First-principles data

Compound, Space group, System, Functional, Result, experimental value
KLi2NbS4, "I-42m, no. 121", -, r2SCAN+D3, net magnetization 0.00 μB per atom, -
Na3AuO, "Pm-3m, no. 221", -, DFT (r2SCAN), "m*_DOS,e 0.65 mₑ; lightest principal electron mass 0.29 mₑ; maximum directional electron effective mass 0.29 mₑ; splitting between the lowest and next conduction bands at the conduction band minimum 4.27 eV; DOS effective mass m_d* for holes 2.67 mₑ; hole effective mass in the lightest direction 1.30 mₑ", -
CsYZnTe3, "Cmcm, no. 63", -, hybrid DFT (HSE06), computed band-gap energy 2.20 eV, -
boron monosulfide (BS), "I4/m, no. 87", temperature: 300, "Boltzmann equation in PET-MAD, on a structure that the potential relaxed and DFT didn't", "Tr(κ_L)/3 at 300 K (BTE, ML interatomic potential) 64.87 W m-1 K-1; lattice thermal conductivity (LTC) along the highest-LTC direction, MLFF-based BTE, 300 K 120.42 W m-1 K-1; MLIP-BTE phonon thermal conductivity at 300 K, minimised over all directions 37.1 W m-1 K-1; κ_L,max/κ_L,min at 300 K (MLIP, BTE) 3.25; directionally averaged lattice thermal conductivity κ_L of the isotopically pure crystal at 300 K from the phonon BTE with an ML potential 70.00 W m-1 K-1; average phonon linewidth-to-frequency ratio at 300 K from the Boltzmann transport equation with a machine-learned interatomic potential 0.3 %", -
calcium thiocyanate (Ca(SCN)2), "C2/m, no. 12", start: r²SCAN, GW (G0W0 from r2SCAN), computed band-gap energy 5.26 eV, -
Ti3O4(OH)4, "C2, no. 5", -, DFT (r2SCAN), density 3.46 g/cm3; E_hull (compound itself excluded from the hull) 63 meV atom⁻¹; E_coh 5.43 eV per atom, -
Sr2ScAsO6, P-3m1, -, DFT (r2SCAN), formation energy per atom -2.83 eV per atom, -
TlSbSe2, "Cm, no. 8", -, r2SCAN+rVV10, net magnetization 0.00 μB per atom, -
3R-molybdenum diselenide, -, -, r2SCAN+D4, "m*_DOS,e 4.03 mₑ; minimum CB to CB+1 separation ΔE_min around the CBM 0.71 eV; lightest principal electron mass 0.57 mₑ; maximum directional electron effective mass 3.70 mₑ; splitting between the lowest and next conduction bands at the conduction band minimum 1.28 eV; DOS effective mass m_d* for holes 0.91 mₑ", MoSe2 (P63/mmc): electron mass 0.8 m_e (monolayer)
tetragonal lanthanum oxyfluoride, "P4/nmm, no. 129", -, DFT (r2SCAN), volume 16.1 Å³/atom, volume 16.32 Å³/atom (diffraction)
CaIrSi2, Cmcm, -, PBEsol with the coupling to phonons, Sommerfeld constant γ 6.71 mJ/(mol K²), -
ScPd5Al2, "I4/mmm, no. 139", -, DFT (r2SCAN), net magnetization 0.00 μB per atom, -
LiBiS2, I41/amd, -, HSE06 with spin-orbit coupling, computed band-gap energy 0.12 eV, -
In3TaTe4, I-43m, -, rev-vdW-DF2, volume 34.7 Å³/atom, -
V2Ni3P3, "Amm2, no. 38", -, "r2SCAN, from the Fermi surface", average plasma frequency ω_p 1.51 eV, -
AgCuZrSe3, "Pmma, no. 51", -, DFT (r2SCAN), volume 22.5 Å³/atom, -
KBH4, P42/nmc, -, hybrid DFT (HSE06), computed min. direct gap 7.41 eV, -
ZrZnGaAl, I4/mmm, -, DFT (r2SCAN), volume 17.0 Å³/atom, -
WOBr4, I4, -, r2SCAN+D4, stabilisation energy of the polar phase relative to the non-polar reference 7.3 meV atom⁻¹; ferroelectric switching barrier 7.3 meV atom⁻¹, -
HfNiBe, "P-6m2, no. 187", "wavelength: 1064, thickness: 10", "r2SCAN, for the best-conducting or the mean polarisation", lowest plasmon energy for the most conductive or the average polarisation 17.85 eV, -
Ni6SiSb, "P4/mmm, no. 123", -, DFT (r2SCAN), r2SCAN electron-phonon resistivity at 300 K in the lowest-resistivity direction 20.21 μΩ-cm, -
Pb2IBr2Cl, "Pmc21, no. 26", -, r2SCAN+rVV10, net magnetization 0.00 μB per atom, -
α-PbO2-type tin dioxide, -, -, DFT (r2SCAN), m_h* along the heaviest direction 11.97 mₑ; energy separation to the next band at the valence band maximum 0.13 eV; minimum CB to CB+1 separation ΔE_min around the CBM 4.73 eV; minimum energy spacing between the highest and second-highest valence bands near the band edge 0.00 eV, -
MnSbSe2Cl, "C2/m, no. 12", -, r2SCAN+rVV10, net magnetization 0.00 μB per atom, -